Calculated properties

In experiments on bulk RbF (rocksalt, Fm-3m), the band gap is 10.5 eV (80 K, direct, Γ15(3/2)-Γ1 interband threshold, optical absorption). The (001) surface of RbF (Fm-3m) (5.5 Å film) was studied in DFT (PBE), where its theoretical energy band gap equals 4.8 eV.
When bulk SnO2 (tetragonal, P42/mnm) is measured, the band gap is 3.6 eV. Within DFT-LDA, a (1 1 0)-oriented surface of rutile tin dioxide (P42/mnm) (13.5 Å slab) is found to have a theoretical energy band gap of 0.6 eV.
Within PBE0@PBE, a (11-20)-oriented surface of ordered LiTa0.5Nb0.5O3 (R-3) (5.2 Å slab) is found to have a theoretical energy band gap of 6.1 eV.
A sheet of SnHfO3 (R-3) (1 layer) was studied in rev-vdW-DF2, where its theoretical energy band gap equals 3.5 eV.
A (1 1 0)-oriented surface of L10 FeNi (P4/mmm) (8.8 Å slab) was studied in DFT (PBEsol), where its theoretical energy band gap equals 0.0 eV.
Within DFT-LDA, a (11-20)-oriented surface of hexagonal iron telluride (6.0 Å slab) is found to have a theoretical energy band gap of 0.0 eV.
As measured, bulk HfS2 (1T, CdI2-type, P-3m1) has a band gap of 1.99 eV (300 K, optical absorption). A sheet of hafnium disulfide (P63/mmc) (1-layer) was studied in LDA+SOC, where its theoretical energy band gap equals 0.9 eV.
Within DFT-LDA, a sheet of TaHfTe4 (P2/m) (number of layers: 4) is found to have a theoretical energy band gap of 0.0 eV.
Within vdW-DF-C09, a (11-20)-oriented surface of ordered Hf0.5Zr0.5N (P-6m2) (4.7 Å slab) is found to have a theoretical energy band gap of 0.0 eV.
A (11-20)-oriented surface of HgCd2S2Se (P3m1) (8.6 Å slab) was studied in HSE06@PBE, where its theoretical energy band gap equals 2.0 eV.
In experiments on bulk Si (crystalline, Fd-3m), the band gap is 1.1 eV. Within GLLB-SC, a (1 1 1)-oriented surface of diamond cubic silicon (19.0 Å film with H-terminated surfaces) is found to have a theoretical energy band gap of 1.5 eV.
Within HSEsol, Al3InP2Sb2 (Cm) is found to have a theoretical energy band gap of 1.5 eV.